First-principles data

In3N2P (Cmc2_1) by PBEsol → mean atomic volume 18.2 Å³/atom
NaCl by PET-OMAD-S (machine-learned potential) → mean atomic volume 22.1 Å³/atom; vs experimental value: volume = 22.43 Å³/atom (diffraction)
Ga3Nb4 (P6/mmm) by r2SCAN → mean atomic volume 16.4 Å³/atom
alpha-SnS (Pnma), (001) in-plane biaxial strain of +1.6% by PBEsol (remark: doubtful: it relaxed to a cell whose proportions differ from the given one's by over 8%) → mean atomic volume 23.8 Å³/atom; vs experimental value: unstrained SnS (Pnma): volume = 24.31 Å³/atom (diffraction)
C20H18 (C2) by PET-MAD-S 1.6+D3(BJ) (machine-learned potential) → mean atomic volume 8.8 Å³/atom; vs experimental value: volume = 9.16 Å³/atom (130 K, diffraction)
HgAuHf4C2 (P-6m2) by r2SCAN → mean atomic volume 16.7 Å³/atom
Ge7Si2C (R3m), external pressure of 12 GPa by r2SCAN → mean atomic volume 17.9 Å³/atom
GaBPAs (R3m) by optB88-vdW → mean atomic volume 17.8 Å³/atom
Au5Mo (P-62m), (0001) in-plane biaxial strain of -1% by EAM (force field) → mean atomic volume 17.0 Å³/atom
SiH4 (C2/c), external pressure of 4 GPa by rev-vdW-DF2 (remark: doubtful: two programs disagree under rev-vdW-DF2) → mean atomic volume 9.0 Å³/atom
In3As2Sb (Immm), (001) in-plane biaxial strain of +3% by r2SCAN → mean atomic volume 25.5 Å³/atom
C2H6Hg2O6S2 (C2/c), external pressure of 6 GPa by rVV10 → mean atomic volume 10.5 Å³/atom
Ti4Pd4AgAu3 (Imm2) by PET-OMat-S (machine-learned potential) → mean atomic volume 16.3 Å³/atom
C2H6Br5SeTa (Cmc21) by rVV10 → mean atomic volume 19.6 Å³/atom
Rh7Ge (Pmm2) by MACE-MPA-0 (machine-learned potential) → mean atomic volume 14.1 Å³/atom
MoWNbTe6 (Cm) by r2SCAN+rVV10 → mean atomic volume 25.9 Å³/atom
Ca2RhO4 (I4/mmm) by MACE-MPA-0 (machine-learned potential) → mean atomic volume 12.9 Å³/atom
Fe2Hf (Fd-3m), magnetic configuration: parallel by PBEsol → mean atomic volume 13.5 Å³/atom
6H-ZnS (P6_3mc), (10-10) in-plane biaxial strain of +1% by HSE06 → mean atomic volume 20.2 Å³/atom; vs experimental value: unstrained ZnS (16-layer polytype, P63mc): volume = 19.78 Å³/atom (diffraction)
PbH3BrClF (Pnma) by r2SCAN+rVV10 → mean atomic volume 20.5 Å³/atom
Sn3S2Se4 (P3m1) by rev-vdW-DF2 → mean atomic volume 25.2 Å³/atom
LaNi2Al5 (Immm) by MACE-MPA-0 (machine-learned potential) → mean atomic volume 17.2 Å³/atom
δ-SnAu (P6_3/mmc) by PBEsol+D3(BJ) → mean atomic volume 21.8 Å³/atom; vs experimental value: volume = 22.35 Å³/atom (diffraction)
Ga4PAsSb2 (Amm2) by HSE06 → mean atomic volume 25.1 Å³/atom